At the r²SCAN+U level, La2NiTiO6 [P21/c] shows a highest magnetic moment on any atom of 1.69 Bohr magnetons, a saturation magnetisation μ_0M_s of 0.00 T and an energy gain of the FM state over the most stable alternative spin configuration of -6 meV per magnetic atom. Measurements on it find an ordered moment of 2.05 μB (for Ni, 1.5 K, neutron powder diffraction). At the r2SCAN meta-GGA level, Tl2CoI4 [I-42m] shows a highest magnetic moment on any atom of 2.47 Bohr magnetons, a saturation magnetisation μ_0M_s of 0.13 T and an energy gain of the FM state over the most stable alternative spin configuration of 0.0 meV per magnetic atom. According to r²SCAN+U, V4O7 [No. 14] (remark: the magnetic order is undecided) has a highest magnetic moment on any atom of 1.50 Bohr magnetons, a saturation magnetisation μ_0M_s of 0.00 T, an absolute DOS spin polarization at EF of 0.0 % and an energy gain of the FM state over the most stable alternative spin configuration of -1 meV per magnetic atom. At the r²SCAN+U level, LiFeF4 [I41md] shows a highest magnetic moment on any atom of 4.03 Bohr magnetons, a saturation magnetisation μ_0M_s of 0.00 T and an energy gain of the FM state over the most stable alternative spin configuration of -44 meV per magnetic atom.